DFT results

barium vanadium oxide (Ba<sub>3</sub>V<sub>4</sub>O<sub>13</sub>) (C2/c) | PBE (remark: it relaxed far from the starting structure) | lattice parameter along the a axis 15.933 angstrom | b 9.027 angstrom | c lattice constant 10.387 angstrom | lattice angle β 109.80 ° [observed: a = 16.107, b = 8.949, c = 10.171 Å (powder XRD, on the paper's own axes)]
Ce<sub>6</sub>Si<sub>4</sub>S<sub>17</sub> (P-1) | BLYP | average volume per atom 25.8 Å³/atom [observed: volume 23.41 Å³/atom (diffraction)]
CdCu<sub>2</sub>SiS<sub>4</sub> (Pmn2<sub>1</sub>) | HSE06 | computed direct band gap 2.34 eV [observed: band gap 2.45 eV (orthorhombic)]
stage-1 RbC<sub>8</sub> | BEEF-vdW | average volume per atom 13.9 Å³/atom
Na3Sn2ClF6 (R-3c), on the r2SCAN structure | r2SCANh | computed E<sub>gap</sub> 4.27 eV [observed: band gap 3.88 eV (UV-vis-NIR diffuse reflectance)]
rock-salt BaS | r2SCAN+D3 | single-crystal elastic constant C33 104 GPa | single-crystal elastic constant C44 18.8 GPa | single-crystal elastic constant C66 18.8 GPa
chromium fluoride (CrF<sub>3</sub>) (R-3c) | r2SCANh | computed E<sub>gap</sub> 4.60 eV
1T-HfTe<sub>2</sub> (P-3m1) | rev-vdW-DF2 | computed E<sub>gap</sub> 0.00 eV